{"compound": "Si (silicon)", "method": "PBEsol", "remark": "without LO-TO splitting", "highest zone-center phonon frequency [cm-1]": 509, "expt.": "highest zone-centre phonon = 519.5 cm⁻¹ (diamond, Raman)"}
{"compound": "Ga2PAs", "space_group": "P3m1", "method": "PBEsol", "remark": "without LO-TO splitting", "highest zone-center phonon frequency [cm-1]": 350}
{"compound": "MgIn2GeN4", "space_group": "I-4", "method": "PET-OMAD-S (machine-learned potential)", "remark": "without LO-TO splitting", "highest zone-center phonon frequency [cm-1]": 668}
{"compound": "InPd", "space_group": "P-6m2", "system": "constrained to the LiPd lattice", "method": "r2SCAN", "remark": "without LO-TO splitting", "highest zone-center phonon frequency [cm-1]": 318}
{"compound": "rock-salt ScSe", "space_group": "Fm-3m", "method": "LDA", "remark": "without LO-TO splitting", "highest zone-center phonon frequency [cm-1]": 257}
{"compound": "CaO (calcia)", "system": "at a pressure of 20 GPa", "method": "PBEsol", "remark": "without LO-TO splitting", "highest zone-center phonon frequency [cm-1]": 368, "expt.": "CaO (Fm-3m) at ambient pressure: highest zone-centre phonon = 295 cm⁻¹ (infrared dielectric response)"}
{"compound": "WCo2Ag", "space_group": "P4/mmm", "method": "PBEsol", "remark": "without LO-TO splitting", "highest zone-center phonon frequency [cm-1]": 270}
{"compound": "cubic barium fluoride", "space_group": "Fm-3m", "method": "PET-OMAD-S (machine-learned potential)", "remark": "without LO-TO splitting", "highest zone-center phonon frequency [cm-1]": 236, "expt.": "highest zone-centre phonon = 240.9 cm⁻¹ (fluorite, single crystal, 300 K, Raman spectroscopy)"}
{"compound": "AlB2-type titanium diboride", "system": "+1.2% strain applied along the [1-100] axis", "method": "PBEsol", "remark": "without LO-TO splitting", "highest zone-center phonon frequency [cm-1]": 889}
{"compound": "AuInSb", "space_group": "P4/nmm", "method": "SevenNet-0 (machine-learned potential)", "remark": "without LO-TO splitting", "highest zone-center phonon frequency [cm-1]": 109}
{"compound": "CoTi2", "space_group": "Fm-3m", "method": "PBEsol", "remark": "without LO-TO splitting", "highest zone-center phonon frequency [cm-1]": 275}
{"compound": "CaMg2Sb2", "space_group": "P-3m1", "system": "(0001) biaxial strain, ε = -0.5%", "method": "PBEsol", "remark": "without LO-TO splitting", "highest zone-center phonon frequency [cm-1]": 245}
{"compound": "rutile zinc difluoride", "system": "at a pressure of 8 GPa", "method": "PBEsol", "remark": "without LO-TO splitting", "highest zone-center phonon frequency [cm-1]": 563, "expt.": "ZnF2 (P42/mnm) at ambient pressure: highest zone-centre phonon = 522 cm⁻¹ (polarized Raman scattering at room temperature)"}
{"compound": "SrSn2Sb2", "space_group": "P-3m1", "method": "PET-MAD-S 1.6 (machine-learned potential)", "remark": "without LO-TO splitting", "highest zone-center phonon frequency [cm-1]": 125}
{"compound": "SrMg2As2", "space_group": "P-3m1", "method": "PBEsol", "remark": "without LO-TO splitting", "highest zone-center phonon frequency [cm-1]": 266}
{"compound": "Au2AgSn", "space_group": "P-6m2", "method": "PBEsol", "remark": "without LO-TO splitting", "highest zone-center phonon frequency [cm-1]": 169}
{"compound": "TiTaW2", "space_group": "P4mm", "method": "MACE-MPA-0 (machine-learned potential)", "remark": "without LO-TO splitting", "highest zone-center phonon frequency [cm-1]": 245}
{"compound": "Mo3Ag", "space_group": "Pm-3m", "method": "PBEsol", "remark": "without LO-TO splitting", "highest zone-center phonon frequency [cm-1]": 236}
{"compound": "Ti2MoAl5", "space_group": "P4/mmm", "method": "PET-OMAD-S (machine-learned potential)", "remark": "without LO-TO splitting", "highest zone-center phonon frequency [cm-1]": 342}
{"compound": "LiF", "space_group": "Fm-3m", "system": "at 12 GPa", "method": "PBEsol", "remark": "without LO-TO splitting", "highest zone-center phonon frequency [cm-1]": 415, "expt.": "LiF (Fm-3m) at ambient pressure: highest zone-centre phonon = 305.2 cm⁻¹"}
{"compound": "NaI", "space_group": "Fm-3m", "method": "PBE", "remark": "without LO-TO splitting", "highest zone-center phonon frequency [cm-1]": 103, "expt.": "NaI (Fm-3m): highest zone-centre phonon = 115 cm⁻¹ (film, far-infrared transmission)"}
{"compound": "Heusler ZrCu2Al", "method": "PET-OMAD-S (machine-learned potential)", "remark": "without LO-TO splitting", "highest zone-center phonon frequency [cm-1]": 255}
{"compound": "hcp strontium", "space_group": "P63/mmc", "method": "r2SCAN", "remark": "without LO-TO splitting", "highest zone-center phonon frequency [cm-1]": 92}
{"compound": "LaAg", "space_group": "Pm-3m", "system": "constrained to the ScAg lattice", "method": "r2SCAN", "remark": "without LO-TO splitting", "highest zone-center phonon frequency [cm-1]": 182}